First-principles data

ordered Mg₀.₆Zn₀.₂Cd₀.₂ (Cm, no. 8) was studied in HSE, where its calculated bandgap energy equals 0.0 eV.

RbH (P6₃/mmc, no. 194) was studied in TASK, where its calculated bandgap energy equals 5.4 eV. Measurements on RbH (Fm-3m) find an optical gap of 4.91 eV (at an unstated temperature, by optical transmission).